As measured, PbO (P4/nmm) has a volume of 19.63 Å³/atom (78 K, diffraction). According to optB88-vdW, tetragonal PbO has a volume of 21.5 Å³ per atom.
At the PBEsol level, Ba₂FeNbO₆ (Fm-3m, cubic) (remark: not the ground state) shows a volume of 13.1 Å³ per atom.
At the PBEsol+DMFT level, Mg₃MoN₄ (Pmn2₁, orthorhombic) (+1.5% biaxial (010) strain at constant perpendicular cell length) shows a largest lasting moment of a d shell in the paramagnet of 0.013 μB and a largest instantaneous moment of a d shell of 1.653 μB.
Experimentally, NiMoO4 (C2/m) has an ordered moment of 1.62 μB (for Ni, 1.5 K, neutron powder diffraction). According to PBEsol+U, wolframite-type NiMoO₄ (UUD spin structure) has a largest spin moment on one atom of 1.707 μB.
In the lab, unstrained URhAl (ZrNiAl type, P-62m) shows an ordered moment of 0.94 μB (for U, polarized neutron diffraction). At the PBEsol+SOC level, URhAl (P-62m, hexagonal) (uniaxial strain ∥ [0001]: +1.5%) shows a density of states within about 0.2 eV of the Fermi level of 1.679 states/eV per atom, a largest spin moment on one atom of 1.392 μB and a largest orbital moment on one atom, in size of 1.475 μB.
At the MACE-MPA-0 (machine-learned potential) level, Ni₂AgAl₄ (R3m, rhombohedral) shows an energy of formation of -0.18 eV per atom.
In experiments on CuGaTe2 (phase not stated), the band gap is 1.23 eV (298 K, direct). At the vdW-DF-cx level, CuGaTe₂ (I4/mcm, tetragonal) shows a theoretical band gap of 0.00 eV.
According to SevenNet-l3i5 (machine-learned potential), CrPt₁₂Sn₃ (P4/mmm, tetragonal) has a lowest optical phonon at the zone centre (negative if imaginary) of 28.75 cm⁻¹.
According to r²SCAN, Sr₂CoO₃H (Immm, orthorhombic) has an energy of formation of -2.04 eV per atom.
According to HISS, BaFe₂Si (P6₃/mmc, hexagonal) (remark: doubtful: the cell isn't fully relaxed) has a theoretical band gap of 0.00 eV.
At the rVV10 level, C₈H₄Cl₂N₂ (C2/c, monoclinic) shows a theoretical band gap of 2.45 eV.
According to PET-OMat-S (machine-learned potential), Ru2NiAl2 (I4mm) (+2.4% uniaxial strain along [001], other dimensions held) has an energy relative to the unstrained cell of 5.646 meV/atom and a uniaxial stress, positive in tension of 5.658 GPa.
According to PBEsol, Y₃GeC (Pm-3m, cubic) has a volume of 21.6 Å³ per atom.
According to MACE-MPA-0 (machine-learned potential), Ta₂IrGe₂ (P4/mbm, tetragonal) has a volume of 16.2 Å³ per atom.
At the optPBE-vdW level, ScSeCl (Pmmn, orthorhombic) (lattice parameters set to ScSCl values) shows a shear modulus (Hill average) of 21.80 GPa, a Young's modulus (Hill average) of 55.96 GPa and a Poisson's ratio (Hill average) of 0.284.
According to PBEsol, InAlPSb (P2₁/m, monoclinic) has a lattice constant a of 3.667 Å, a lattice constant b of 4.951 Å, a lattice constant c of 9.764 Å, a density of 5.527 g/cm³, a mean distance to the nearest neighbour of 2.589 Å and a β of the conventional cell of 93.19 °.